| Formula | Symmetry | System | measured | Method | Remark | Result |
|---|---|---|---|---|---|---|
| rhombohedral ordered Mg$_{0.25}$Cd$_{0.75}$Se$_{0.25}$Te$_{0.75}$ | R3m, No. 160 | neutral Te vacancy (V$_\text{Te}$) (site 2 of 3), 32 atoms per supercell | - | DD-r²SCANH | - | computed widest band gap in the vicinity of the Fermi level 1.979 eV; computed energy of the lowest unoccupied state relative to the highest occupied state 1.979 eV |
| trigonal GaBPSb | P3m1, No. 156 | neutral Sb on the B site (Sb$_\text{B}$), 36 atoms per supercell | - | HSE06 | - | computed widest band gap in the vicinity of the Fermi level 0.367 eV; computed energy of the lowest unoccupied state relative to the highest occupied state 0.142 eV |
| tellurobismuthite (bismuth telluride) | - | Sb replacing Te (Sb$_\text{Te}$) (3-fold site), on 1 of 21 sublattice sites | undoped Bi2Te3 (rhombohedral tetradymite, R-3m): band gap = 0.13 eV (earlier experiments) | rev-vdW-DF2 | - | computed widest band gap in the vicinity of the Fermi level 0.215 eV; computed energy of the lowest unoccupied state relative to the highest occupied state 0.000 eV |
| trigonal CsCu$_3$S$_2$ | P$\bar{3}$m1, No. 164 | Se replacing S (Se$_\text{S}$), on 1 of 12 sublattice sites | - | PBEsol | - | computed widest band gap in the vicinity of the Fermi level 1.479 eV; computed energy of the lowest unoccupied state relative to the highest occupied state 1.479 eV |
| tetragonal ordered Cd$_{0.5}$Zn$_{0.5}$Se | I$\bar{4}$2d, No. 122 | - | Cd0.5Zn0.5Se (alloy, F-43m): band gap = 2.1 eV (experimental value quoted from Adachi's 2009 compilation) | DD-r²SCANH | - | computed widest band gap in the vicinity of the Fermi level 2.220 eV; computed energy of the lowest unoccupied state relative to the highest occupied state 2.220 eV |
| orthorhombic BaTa$_6$O$_{16}$ | Amm2, No. 38 | Se replacing O (Se$_\text{O}$) (site 4 of 10), on 1 of 32 sublattice sites | - | LDA | - | computed widest band gap in the vicinity of the Fermi level 1.551 eV; computed energy of the lowest unoccupied state relative to the highest occupied state 1.551 eV |
| Cs2NaTbCl6 | Fm-3m | - | Cs2NaTbCl6 (Fm-3m): optical gap = 5.08 eV (nanostructure, UV-vis absorption) | HSEsol | doubtful | computed widest band gap in the vicinity of the Fermi level 6.200 eV |
| orthorhombic Mg$_2$OS | Pmmn, No. 59 | P replacing S (P$_\text{S}$), on 1 of 8 sublattice sites | - | r2SCAN | - | computed widest band gap in the vicinity of the Fermi level 2.612 eV; computed energy of the lowest unoccupied state relative to the highest occupied state 0.705 eV |
| monoclinic Ba$_2$Bi$_2$O$_2$Te$_3$ | C2/m, No. 12 | neutral Ba vacancy (V$_\text{Ba}$), 27 atoms per supercell | - | r2SCAN | - | computed widest band gap in the vicinity of the Fermi level 1.567 eV; computed energy of the lowest unoccupied state relative to the highest occupied state 0.000 eV |
| orthorhombic magnesium silicon nitride | - | Se replacing N (Se$_\text{N}$) (site 1 of 2), on 1 of 16 sublattice sites | undoped MgSiN2 (wurtzite-type superstructure, orthorhombic, Pna21): band gap = 5.6 eV (powder, X-ray absorption and emission spectroscopy) | HSE06 | - | computed widest band gap in the vicinity of the Fermi level 3.149 eV; computed energy of the lowest unoccupied state relative to the highest occupied state 1.468 eV; total magnetic moment per cell 1 μ_B; maximum local spin moment 0.100 μ_B |
| rhombohedral B$_5$N$_3$P$_2$ | R3m, No. 160 | neutral N vacancy (V$_\text{N}$) (site 3 of 3), 40 atoms per supercell | - | GFN1-xTB (tight binding) | - | computed widest band gap in the vicinity of the Fermi level 0.878 eV; computed energy of the lowest unoccupied state relative to the highest occupied state 0.000 eV |
| monoclinic Ge$_3$S$_2$Se | P2$_1$/m, No. 11 | - | - | MS0 | - | computed widest band gap in the vicinity of the Fermi level 0.587 eV; computed energy of the lowest unoccupied state relative to the highest occupied state 0.587 eV |
| monoclinic GaAl$_5$As$_5$Sb | Pm, No. 6 | neutral As vacancy (V$_\text{As}$) (site 4 of 5), 48 atoms per supercell | - | evGW0@r²SCAN | - | computed widest band gap in the vicinity of the Fermi level 0.390 eV; computed energy of the lowest unoccupied state relative to the highest occupied state 0.390 eV |
| trigonal Cd$_5$HgSeTe$_5$ | P3m1, No. 156 | neutral Cd vacancy (V$_\text{Cd}$) (site 5 of 5), 36 atoms per supercell | - | HISS | doubtful | computed widest band gap in the vicinity of the Fermi level 0.949 eV; total magnetic moment per cell 0.500 μ_B; maximum local spin moment 0.070 μ_B |
| rhombohedral Zn$_{13}$AgTi$_{14}$O$_{42}$ | R3, No. 146 | - | - | PBEsol | - | computed widest band gap in the vicinity of the Fermi level 2.194 eV; computed energy of the lowest unoccupied state relative to the highest occupied state 0.000 eV |
| rhombohedral gadolinium aluminate (GdAlO$_3$) | R$\bar{3}$c, No. 167 | - | GdAlO3 (Pnma): optical gap = 7.08 eV (host exciton energy) | r2SCAN | - | computed widest band gap in the vicinity of the Fermi level 4.384 eV; computed energy of the lowest unoccupied state relative to the highest occupied state 4.384 eV |